Compound, Symmetry, Case, experimental value, Functional, Remark, Result
tetragonal Co2 Mo1 Ti1, "P4/mmm, tetragonal", pressurized to 10 GPa, -, r²SCAN, -, atomic volume 12.2 Å^3/atom
hexagonal Cu1 K1 Se1, "P6₃/mmc, hexagonal", -, volume = 24.06 Å³/atom (diffraction), GGA-PBEsol, -, atomic volume 23.6 Å^3/atom
hexagonal Cs1 Te4 Tl1 Y2, "P6̄m2, hexagonal", -, -, GGA-PBEsol, -, heat of formation -1.21 eV per atom
tetragonal Co1 Ga2 Mg1 Rh4, "P4/mmm, tetragonal", under +2.4% shear between [001] and [110], -, GGA-PBEsol, -, average nearest-neighbor distance 2.558 Å; minimum first-shell distance around Rh 2.543 Å; distance from rhodium to the furthest atom in its first coordination sphere 3.107 Å
CoIr5Si3, I-4m2, -, -, HSE12s, doubtful, spin polarisation near the Fermi level 6.06 %; maximum site-projected spin moment 1.803 Bohr magnetons
cubic C1 Tl1 Y3, "Pm3̄m, cubic", keeping the Sc₃TlC lattice, -, rSCAN, -, density of states N(E) averaged over approximately EF ± 0.2 eV 0.162 states/eV per atom
Cu3Au-type Pt₃Sn, -, under +1.8% shear between [110] and [001], -, HISS, -, calculated band gap Eg 0.00 eV
orthorhombic C3 Si1, "Pmma, orthorhombic", (001) in-plane biaxial strain of +3%, -, DFT-LDA, -, strain energy 26.75 meV per atom; mean in-plane stress σ∥ (positive = tensile) 17.17 GPa
cubic F3 In1 Nb1, "Pm3̄m, cubic", -, -, PET-MAD-S 1.6 (machine-learned potential), -, heat of formation -1.89 eV per atom
Ca2Au2Ga3Al, Cm, at 4 GPa, -, r²SCAN, -, unit cell dimension a 10.16 Å; unit-cell parameter b 4.417 Å; unit cell dimension c 6.672 Å; density ρ 7.878 g/cc; average nearest-neighbor distance 2.691 Å; minimum first-shell distance around Au 2.611 Å
CrNbF6, P4/mmm, spins ferromagnetic, -, r2SCAN+SOC, -, density of states N(E) averaged over approximately EF ± 0.2 eV 0.334 states/eV per atom; maximum site-projected spin moment 3.121 Bohr magnetons; maximum absolute m_orb over all atomic sites 0.082 Bohr magnetons
orthorhombic N3 O1 Zr4, "Cmmm, orthorhombic", -, -, SOGGA, -, density of states N(E) averaged over approximately EF ± 0.2 eV 0.357 states/eV per atom